Calculated properties

Task: estimate the MACE-MPA-0 (machine-learned potential) result for rhombohedral Sb (space group R-3m) (-1% biaxial strain in the (0001) plane).
Answer: atomic volume 32 A^3/atom
As measured, unstrained Sb (R-3m) has a volume of 30.21 Å³/atom (299 K, diffraction).

Task: estimate the MACE-MPA-0 (machine-learned potential) result for ordered In₀.₂₅Ga₀.₅Al₀.₂₅P (space group Pm).
Answer: atomic volume 22 A^3/atom

Q: What does GGA-PBEsol give for K₂WO₄ (space group C2/m) (at 3 GPa)?
A: The atomic volume is 17 A^3/atom.
Measurements on K2WO4 (C2/m) at ambient pressure find a volume of 18.36 Å³/atom (diffraction).

Q: What does RPBE give for MgMnF₄ (space group Cmmm) (+1% uniaxial strain along [010])?
A: The atomic volume is 13 A^3/atom.

Task: estimate the MACE-MPA-0 (machine-learned potential) result for GaB3SbAs3 (space group Ima2) (Cm order with 42% unlike pairs).
Answer: atomic volume 17 A^3/atom

Task: estimate the r²SCAN result for ordered GaAs₀.₂₅Sb₀.₇₅ (space group P4̄3m).
Answer: atomic volume 27 A^3/atom

Q: What does MEAM (force field) give for A15 V₃Pt (+3% biaxial strain in the (110) plane)?
A: The atomic volume is 14 A^3/atom.
In the lab, unstrained V3Pt (Pm-3n) shows a volume of 13.95 Å³/atom (diffraction).

Q: What does GGA-PBEsol give for ZnNiTe₂ (space group P3̄m1)?
A: The atomic volume is 20 A^3/atom.

Q: What does GGA-PBEsol give for 4H-Ge (space group P63/mmc) (+3% biaxial strain in the (10-10) plane)?
A: The atomic volume is 24 A^3/atom.
Experiment gives unstrained Ge (Fd-3m) a volume of 22.63 Å³/atom (298 K, diffraction).

Task: estimate the PBE+U result for Be2CoO3F (space group R-3c).
Answer: atomic volume 12 A^3/atom

Task: estimate the PET-OMat-S (machine-learned potential) result for MnSeTe (space group P21/c) (+2.4% uniaxial strain along [001]).
Answer: atomic volume 19 A^3/atom

Task: estimate the MACE-MPA-0 (machine-learned potential) result for ordered Mg₀.₂₅Cd₀.₂₅Zn₀.₅O (space group Cm) (-2% biaxial strain in the (001) plane).
Answer: atomic volume 13 A^3/atom

Task: estimate the SevenNet-l3i5 (machine-learned potential) result for PtGeSi (space group P6̄2m) (at 3 GPa).
Answer: atomic volume 16 A^3/atom

Q: What does GGA-PBEsol give for ordered Mg₀.₅Zn₀.₅Te (space group P3m1)?
A: The atomic volume is 31 A^3/atom.

Task: estimate the PBE+D3(BJ) result for SbScSeTe₂ (space group R3m).
Answer: atomic volume 28 A^3/atom

Task: estimate the r²SCAN result for ordered Ga₀.₅Al₀.₅As₀.₅Sb₀.₅ (space group P3m1) (+1.6% uniaxial strain along [0001]).
Answer: atomic volume 26 A^3/atom